{"compound": "MgGaS2Cl", "space_group": "No. 150", "method": "DFT-HSE06", "calculated E_g [eV]": 2.7}
{"compound": "YScS3", "space_group": "No. 62", "method": "r2SCAN+rVV10", "calculated E_g [eV]": 2.1}
{"compound": "Pt3Bi5Se", "space_group": "No. 157", "method": "r2SCAN+D4", "calculated E_g [eV]": 0.0}
{"compound": "In3AlP4", "space_group": "No. 215", "method": "DFT-HSE06", "calculated E_g [eV]": 2.0, "experiment": "In3AlP4 (alloy, P63mc): band gap 2.05 eV (nanostructure, 300 K, cathodoluminescence)"}
{"compound": "Ba2SrTi2O7", "space_group": "No. 129", "method": "DFT-HSE06", "calculated E_g [eV]": 3.4}
{"compound": "EuAg7ZnIn7Te12Se4", "space_group": "No. 1", "method": "DFT-HSE06", "calculated E_g [eV]": 1.1}
{"compound": "LiTaTeO6", "space_group": "No. 102", "method": "DFT-r2SCAN", "calculated E_g [eV]": 3.0}
{"compound": "Sc2O3 (scandia)", "space_group": "No. 167", "system": "start: r²SCAN", "method": "GW (G0W0@r2SCAN)", "calculated E_g [eV]": 6.8, "experiment": "Sc2O3 (Ia-3): band gap 6.0 eV (approximate)"}
{"compound": "La2PtSb2", "space_group": "No. 122", "method": "DFT-HSE06", "calculated E_g [eV]": 0.0}
{"compound": "Cs2TcO3F3", "space_group": "P3m1", "method": "DFT-HSE06", "calculated E_g [eV]": 4.7}
{"compound": "Dy10TiSi9O34", "space_group": "Cm", "method": "DFT-HSE06", "remark": "4f levels left out", "calculated E_g [eV]": 4.9}
{"compound": "KCu15InGa8Al7Te32", "space_group": "P1", "method": "HSEsol", "calculated E_g [eV]": 1.2}
{"compound": "Ga3Al5O12", "space_group": "R3", "method": "DFT-r2SCAN", "calculated E_g [eV]": 5.2}
{"compound": "delafossite cuprous aluminate", "space_group": "No. 166", "method": "DFT-HSE06", "calculated E_g [eV]": 3.5}
{"compound": "Mn4VN5", "space_group": "P4/nmm", "method": "DFT-r2SCAN", "calculated E_g [eV]": 0.0}
{"compound": "Cu2Ga2Te3Se", "space_group": "No. 5", "method": "DD-r2SCANH with spin-orbit coupling", "calculated E_g [eV]": 1.1}